Benchmark for Ho2Te4O11 (C2/c)

### Volume
| source | value | notes |
|---|---|---|
| DFT-r2SCAN | 14.36 Å³/atom | calculated |
| expt. | 14.39 Å³/atom | diffraction |